Computed values

Ga3AlP2As2 (Pmm2), at 0.5 GPa
functional: GGA-PBEsol
volume: 21 Å³ per atom

ZrV2S4Se2 (P-3m1), -0.75% biaxial strain in the (0001) plane
functional: SCAN+rVV10
net magnetic moment: 0.2 μB per atom

Hg2Zn2STe3 (Pm)
functional: HSE
calculated band gap: 0.3 eV

barium gold lead telluride (BaAu2PbTe4) (I222), on the lattice of BaAu2GeTe4
functional: GGA-PBEsol
remark: doubtful: it relaxed to a cell whose proportions differ from the given one's by over 8%
density of states within about 0.2 eV of the Fermi level: 0.371 states/eV per atom

η-Mn3N2 (I4/mmm), +1.5% biaxial strain in the (001) plane
functional: r²SCAN
density of states within about 0.4 eV of the Fermi level: 0.283 states/eV per atom
highest zone-centre vibration of the computed cell: 653.2 cm⁻¹
largest spin moment on one atom: 3.604 μB
energy relative to the unstrained cell: 4.388 meV/atom
measured: unstrained Mn3N2 (I4/mmm): ordered moment 3.4 μB (for Mn, 11 K, neutron powder diffraction)

V-Zn compound VZn2 (P6/mmm)
functional: PBEsol+DMFT
remark: not the ground state
largest lasting moment of a d shell in the paramagnet: 2.312 μB
largest instantaneous moment of a d shell: 2.893 μB

In2Al5As4Bi3 (R3m)
functional: LDA
formation energy: -0.2 eV per atom

barium calcium nitride (BaCaN4) (C2)
functional: optB88-vdW
density of states within about 0.4 eV of the Fermi level: 0.494 states/eV per atom

Ca3NF3 (Pm-3m)
functional: GGA-PBEsol
remark: without LO-TO splitting
highest zone-center phonon frequency: 366 cm⁻¹

Na4HF3 (Pm-3m)
functional: r²SCAN
volume: 12 Å³ per atom

Ta-Rh compound Ta5Rh (P4/mmm), -2% biaxial strain in the (001) plane
functional: PET-OMat-S (machine-learned potential)
remark: without LO-TO splitting
highest zone-center phonon frequency: 186 cm⁻¹

La3Y2Si2O12 (C2/m)
functional: HSE
formation energy: -3.2 eV per atom

potassium strontium bismuth bromide (KSrBiBr6) (P312)
functional: r²SCAN
lowest optical phonon at the zone centre (negative if imaginary): 16.37 cm⁻¹
mean electronic relative permittivity: 3.124
long-wavelength refractive index (mean over directions): 1.768
birefringence (extraordinary less ordinary index): -0.079

Ni2Al3 (P63/mmc)
functional: HSEsol
calculated band gap: 0.0 eV

PdSiS4 (P-1)
functional: PBEsol+DMFT
largest lasting moment of a d shell in the paramagnet: 0.048 μB
largest instantaneous moment of a d shell: 0.991 μB

Zr2AuGa (Cmmm)
functional: GGA-PBEsol
density of states within about 0.2 eV of the Fermi level: 0.814 states/eV per atom
mean Fermi velocity: 4.339 10⁵ m/s
shear modulus (Hill average): 45.59 GPa
Young's modulus (Hill average): 122.7 GPa
Drude plasma energy (mean over directions): 5.107 eV
resistivity times mean free path, ρλ (mean over directions): 10.21 10⁻¹⁶ Ω m²

In6AlAsSb6 (Imm2)
functional: PET-MAD-S 1.6 (machine-learned potential)
transverse speed of sound in a polycrystal: 2.013 km/s
elastic Debye temperature: 208.4 K

Sc-Ag compound Sc3Ag2 (P-3m1)
functional: PET-OMat-S (machine-learned potential)
volume: 23 Å³ per atom

calcium zinc phosphide (CaZn2P2) (P-3m1), +3% uniaxial strain along [11-20]
functional: PET-MAD-S 1.6 (machine-learned potential)
volume: 19 Å³ per atom
measured: unstrained CaZn2P2 (P-3m1): volume 19.31 Å³/atom (diffraction)

indium bismuth arsenide (In2BiAs) (I-42d)
functional: PET-OMAD-S (machine-learned potential)
shear modulus (Hill average): 17.99 GPa
Young's modulus (Hill average): 47.16 GPa
elastic constant C11: 57.06 GPa
elastic constant C12: 34.57 GPa
elastic constant C13: 33.90 GPa
elastic constant C33: 55.40 GPa

Sr2N2Cl (C2/c), -1% biaxial strain in the (001) plane
functional: GGA-PBEsol
lowest optical phonon at the zone centre (negative if imaginary): 78.46 cm⁻¹

tin selenide (Fmm2)
functional: r²SCAN+rVV10
density of states within about 0.2 eV of the Fermi level: 0.058 states/eV per atom

Ag2Ga2S3Te (C2), -1.5% biaxial strain in the (010) plane
functional: GGA-PBEsol
volume: 23 Å³ per atom

lanthanum yttrium oxide (La3YO) (Pm-3m), at 2 GPa
functional: AM05
lowest optical phonon at the zone centre (negative if imaginary): 91.67 cm⁻¹

Na2CuAsS4 (I-42m)
functional: GGA-PBEsol
remark: without LO-TO splitting
highest zone-center phonon frequency: 373 cm⁻¹

L12 Pt3Ag (Pm-3m), -0.8% uniaxial strain along [001]
functional: EAM (force field)
volume: 15 Å³ per atom
measured: unstrained Pt3Ag (Pm-3m): volume 14.83 Å³/atom (diffraction)

A15 V3Sn, -1.5% uniaxial strain along [110]
functional: HSE
lowest optical phonon at the zone centre (negative if imaginary): 86.57 cm⁻¹

In4AlP2As3 (R3m)
functional: PET-OMat-S (machine-learned potential)
remark: without LO-TO splitting
highest zone-center phonon frequency: 345 cm⁻¹

TiZrSnS6 (Cm), +1.6% biaxial strain in the (001) plane, other dimensions held
functional: HSE06+D3(BJ)
calculated smallest direct gap: 1.459 eV
energy relative to the unstrained cell: 3.950 meV/atom
mean in-plane stress, positive in tension: 1.832 GPa

sodium aluminum sulfide (NaAlS2) (R3m)
functional: PET-MAD-S 1.6 (machine-learned potential)
volume: 18 Å³ per atom

cesium tin bromide (I4/mcm), on the lattice of CsPbBr3
functional: HSE
calculated smallest direct gap: 1.290 eV

In2AlNAs2 (P3m1)
functional: PET-MAD-S 1.6 (machine-learned potential)
remark: without LO-TO splitting
highest zone-center phonon frequency: 690 cm⁻¹